First-principles data

trigonal Be$_{2}$CaO$_{8}$V$_{2}$ in P$\bar{3}$, temperature: 300; Boltzmann equation in PET-MAD, on a structure that the potential relaxed and DFT didn't; off-diagonal fraction κ$_{OD}$/κ$_{L}$ at 300 K (phonon Boltzmann transport, MLFF): 3.21 %; proportion of heat-carrying phonon scattering due to 4-phonon interactions at 300 K (Peierls-Boltzmann equation, machine-learning force field): 6.1 %; MFP below which phonons contribute 50% of κ$_{lat}$ at 300 K (ML potential, BTE): 25.6 nm; lattice contribution to the a-axis thermal conductivity at 300 K (MLFF + BTE): 9.08 W m⁻¹ K⁻¹; BTE-calculated LTC along the b axis at 300 K using a machine-learning force field (MLFF): 9.08 W m⁻¹ K⁻¹; κ$_{ph}$ ∥ c (300 K, BTE, ML potential): 6.65 W m⁻¹ K⁻¹
tetragonal Al$_{4}$As$_{5}$Ga in I$\bar{4}$, temperature: 300; DFT-r2SCAN; maximum directional lattice thermal conductivity at 300 K from the Boltzmann transport equation with r2SCAN: 47.09 W m⁻¹ K⁻¹; isotropic average of the lattice thermal conductivity tensor at 300 K without isotopic disorder (phonon Boltzmann equation, r2SCAN meta-GGA): 46.89 W m⁻¹ K⁻¹; four-phonon scattering rate of heat-carrying phonons normalized to their total rate at 300 K (Boltzmann equation, r2SCAN functional): 9.2 %; phonon mean free path at which the normalized cumulative κ$_{L}$ reaches 0.5 (BTE with r2SCAN, T = 300 K): 397.1 nm; BTE-calculated LTC along the a axis at 300 K using r2SCAN: 47.09 W m⁻¹ K⁻¹; b-axis lattice thermal conductivity at 300 K from the Boltzmann transport equation with r2SCAN: 47.09 W m⁻¹ K⁻¹
rhombohedral CuS$_{3}$TmZn in R3m, temperature: 300, mass of: Cu, mass: 23.0; Boltzmann equation in r2SCAN+rVV10, with Cu's mass set to 23; directionally averaged κ$_{L}$ at 300 K from the r2SCAN phonon BTE with one element's mass altered: 9.08 W m⁻¹ K⁻¹; largest principal value of the r2SCAN BTE lattice thermal conductivity tensor at 300 K with the mass of one element artificially altered: 9.92 W m⁻¹ K⁻¹; r2SCAN BTE phonon thermal conductivity κ$_{ph}$ in the direction of poorest heat conduction at 300 K, with one element assigned a different mass: 7.41 W m⁻¹ K⁻¹; κ$_{L}$,max/κ$_{L}$,min at 300 K (r²SCAN, BTE, mass of one element modified): 1.34; isotopically pure average lattice thermal conductivity at 300 K (r2SCAN, BTE, one element's mass changed): 9.23 W m⁻¹ K⁻¹; mean phonon Γ/ω at 300 K (r2SCAN BTE, atomic mass of one species altered): 3.01 %
cubic AlCuFe$_{4}$S$_{8}$ in F$\bar{4}$3m; DFT-r2SCAN; magnetization M: 0.0 μB/atom
HgP2 in Pna21, temperature: 300, bands: hse06, carriers: holes, doping: 19; strained cells' levels (r2SCAN, without spin-orbit coupling); valence-band deformation potential: 2.0 eV
hexagonal B$_{4}$Ir$_{3}$Sc in P6$_{3}$/m; DFT-r2SCAN; V/N: 11 Å³ per atom [expt.: volume = 10.69 Å³/atom (diffraction)]
Sr4TiMo3O12 in P4/mmm, wavelength: 633, thickness: 10; DFT-r2SCAN; lowest principal plasma energy: 0.05 eV; E$_{p}$,mid/E$_{p}$,max of the three principal plasma energies: 1; photon-energy span of the optically clear window above the lowest-lying plasmon mode: 0.27 eV; reflectance at 633 nm: 67 %; −ε$_{1}$/ε$_{2}$ at 633 nm: 1.45; lightness L*: 72
rhombohedral Mg$_{2}$O$_{9}$SnTa$_{2}$ in R$\bar{3}$c; DFT-HSE06; computed minimum vertical gap between the valence and conduction bands: 5.46 eV; computed band gap in the presence of spin-orbit coupling: 5.45 eV; calculated density: 7.03 g/cm^3; decomposition energy ΔE$_{d}$ (compound minus competing phases): 62 meV/atom
orthorhombic S$_{4}$ZnZr$_{6}$ in Cmcm; DFT-r2SCAN; E$_{p}$,mid/E$_{p}$,max of the three principal plasma energies: 0.87; fraction of incident solar radiation absorbed by a flat surface: 42 %; light transmittance τ$_{v}$ of a layer of thickness 10 nm under daylight illumination: 27 %; −ε$_{1}$/ε$_{2}$ at 633 nm: 0.17; reflectance at 633 nm: 57 %; reflectivity difference ΔR between polarisations at λ = 633 nm: 2 points
BeAl2SiO6 in Pnma, temperature: 600; DFT-r2SCAN; maximum directional lattice thermal conductivity at 600 K from the Boltzmann transport equation with r2SCAN: 9.76 W m⁻¹ K⁻¹; isotropic average of the lattice thermal conductivity tensor at 600 K without isotopic disorder (phonon Boltzmann equation, r2SCAN meta-GGA): 8.46 W m⁻¹ K⁻¹; four-phonon scattering rate of heat-carrying phonons normalized to their total rate at 600 K (Boltzmann equation, r2SCAN functional): 7.0 %; phonon mean free path at which the normalized cumulative κ$_{L}$ reaches 0.5 (BTE with r2SCAN, T = 600 K): 12.8 nm; BTE-calculated LTC along the a axis at 600 K using r2SCAN: 9.76 W m⁻¹ K⁻¹; b-axis lattice thermal conductivity at 600 K from the Boltzmann transport equation with r2SCAN: 7.98 W m⁻¹ K⁻¹
Bi3S4 in R-3m; DFT-r2SCAN; magnetization M: 0.0 μB/atom
rhombohedral Cl$_{2}$S$_{4}$Sc$_{5}$ in R$\bar{3}$m; DFT-r2SCAN; magnetization M: 0.0 μB/atom
Cu2ZnTiTe4 in P31, temperature: 300; DFT-r2SCAN; maximum directional lattice thermal conductivity at 300 K from the Boltzmann transport equation with r2SCAN: 4.37 W m⁻¹ K⁻¹; isotropic average of the lattice thermal conductivity tensor at 300 K without isotopic disorder (phonon Boltzmann equation, r2SCAN meta-GGA): 4.42 W m⁻¹ K⁻¹; four-phonon scattering rate of heat-carrying phonons normalized to their total rate at 300 K (Boltzmann equation, r2SCAN functional): 11.0 %; phonon mean free path at which the normalized cumulative κ$_{L}$ reaches 0.5 (BTE with r2SCAN, T = 300 K): 92.3 nm; BTE-calculated LTC along the a axis at 300 K using r2SCAN: 4.37 W m⁻¹ K⁻¹; b-axis lattice thermal conductivity at 300 K from the Boltzmann transport equation with r2SCAN: 4.37 W m⁻¹ K⁻¹
orthorhombic Ag$_{3}$S$_{4}$Ta in Pnma; r2SCAN+rVV10; formation energy per atom: -0.5 eV per atom
tetragonal Al$_{2}$As$_{4}$MgSi in I$\bar{4}$, (110) surface; r2SCAN+rVV10; specific surface energy: 1.1 J/m2
orthorhombic B$_{4}$HfSc in Pmma; DFT-PBEsol; ρ(300 K): 9 μΩ·cm
hexagonal perovskite barium nickel trioxide; r2SCAN+U+rVV10; shear elastic modulus: 33 GPa; Young's modulus: 91 GPa
tetragonal BaCd$_{2}$InSn in P4/nmm; DFT-r2SCAN; magnetization M: 0.0 μB/atom
Li4Au2InSn in P-4m2; DFT-r2SCAN; formation energy per atom: -0.5 eV per atom
tetragonal Fe$_{2}$Si$_{3}$ in P$\bar{4}$c2; DFT-r2SCAN; computed minimum vertical gap between the valence and conduction bands: 0.38 eV
2H-MoS$_{2}$; r2SCAN+rVV10; calculated density: 4.90 g/cm^3; decomposition energy ΔE$_{d}$ (compound minus competing phases): -258 meV/atom; atomisation energy per atom: 5.04 eV per atom [expt.: density = 4.9982 g/cm³ (molybdenite, 299 K, X-ray diffraction), cohesive energy = 5.18 eV per atom]
tetragonal Al$_{2}$BiSb in I$\bar{4}$2d; r2SCAN+rVV10 with the gap of HSE06, with independent particles; k (film, λ = 365 nm): 1.73; n (film, λ = 365 nm): 4.40
monoclinic GeN$_{4}$SiZn$_{2}$ in P2$_{1}$; DD-RSH-CAM with spin-orbit coupling; computed bandgap difference (lowest direct − fundamental, DD-RSH-CAM): 0.00 eV
orthorhombic HfPSTa in Imm2; DFT-r2SCAN; shear elastic modulus: 115 GPa; Young's modulus: 286 GPa
rhombohedral MoNa$_{2}$O$_{6}$Ti in R3; r2SCAN+U; V/N: 11 Å³ per atom
orthorhombic MoS$_{2}$Te$_{2}$W in Pmc2$_{1}$; r2SCAN+rVV10; computed electronic band gap: 0.7 eV
trigonal B$_{4}$N$_{3}$Sc$_{4}$Ti in P$\bar{3}$m1; DFT-r2SCAN; calculated density: 4.20 g/cm^3; decomposition energy ΔE$_{d}$ (compound minus competing phases): 40 meV/atom; atomisation energy per atom: 6.54 eV per atom; total DOS at the Fermi energy: 0.17 per eV per atom
ScNiZn in Cmcm; DFT-r2SCAN; magnetization M: 0.0 μB/atom
ZnNi4O5 in C2/m; r2SCAN+U (remark: without scattering by spins); r2SCAN+U phonon thermal conductivity in the a direction at 300 K from Boltzmann transport theory: 18.64 W m⁻¹ K⁻¹; lattice contribution to the thermal conductivity along b at 300 K (Peierls–Boltzmann equation, r2SCAN with a Hubbard U correction): 22.77 W m⁻¹ K⁻¹; r²SCAN+U Boltzmann transport lattice thermal conductivity κ$_{lat}$ along [001] at 300 K: 18.81 W m⁻¹ K⁻¹; lattice thermal conductivity along the most conductive direction at 300 K (BTE, r2SCAN+U): 22.77 W m⁻¹ K⁻¹; r2SCAN+U BTE mean phonon thermal conductivity at 300 K neglecting phonon-isotope scattering: 19.74 W m⁻¹ K⁻¹
trigonal InSb$_{7}$Sn$_{4}$ in P$\bar{3}$m1; r2SCAN+rVV10; hyperbolic bandwidth: 0.00 eV; chroma: 0.0; lightness L*: 94; red–green coordinate a*: 0.00; b* value: 0.0; lowest principal plasma energy: 4.63 eV
monoclinic Hg$_{2}$Ni$_{3}$O$_{8}$ in C2/m, temperature: 300; Boltzmann equation in r2SCAN+U+rVV10; directionally averaged κ$_{L}$ at 300 K (BTE, r2SCAN+U): 6.95 W m⁻¹ K⁻¹; lowest directional κ$_{L}$ at 300 K (r2SCAN+U, phonon BTE): 5.56 W m⁻¹ K⁻¹; κ$_{L}$,max/κ$_{L}$,min at 300 K from the r²SCAN+U phonon BTE: 1.67; average phonon linewidth-to-frequency ratio at 300 K from the Boltzmann transport equation with r2SCAN+U: 1.12 %; relative contribution of phonon coherences to the lattice thermal conductivity at 300 K (BTE, r2SCAN+U): 3.62 %
hexagonal ScTc$_{4}$Zr in P6$_{3}$mc; DFT-r2SCAN; bulk modulus B$_{0}$: 215 GPa